Crystal, Symmetry, Case, Functional, Remark, Calculated band gap [eV], experimental value
La2ScGaO6, P4/mmm, -, PBE, -, 2.9, -
Zn3S2Se, Cc, under uniaxial strain of -2.4% in the [100] direction, HSE06@PBE, -, 3.2, -
aluminum scandium oxide (AlScO3), C2/m, -, r2SCAN, -, 4.8, -
SrZrO3, P4mm, -, PBE0@PBE, -, 6.0, -
Mo2SSe3, P3m1, -, GW (G₀W₀@PBE), -, 1.1, -
LaIn2BO6, R32, keeping the LaGa2BO6 lattice, HSE06, -, 2.4, -
cadmium manganese telluride (CdMnTe2), Cm, under uniaxial strain of +1.5% in the [100] direction, HSE06, -, 2.2, "unstrained CdMnTe2 (alloy, F-43m): band gap 2.2 eV (293 K, optical absorption edge)"
CaCu5-type LaCo5, -, biaxially strained by +0.8% in the (11-20) plane, PBEsol, -, 0.0, -
TaNbCN, P4/mmm, "biaxially strained by +2.4% in the (100) plane, cell otherwise fixed", PBEsol, -, 0.0, -
zinc-blende SiGe, F-43m, -1% biaxial strain in the (001) plane, GW (G₀W₀@LDA), -, 0.9, "Si0.5Ge0.5 (alloy, amorphous): optical gap 1.45 eV (film, hydrogenated a-Si,Ge:H, about 50 at.% Ge, glow discharge, Tauc plot)"
WMoSTe3, P3m1, -, HSEsol, "doubtful: the step to a band edge, which was taken from another method's bands, may not hold here", 0.5, -
HfZr2SiO8, C2/m, -, r2SCAN, -, 3.1, -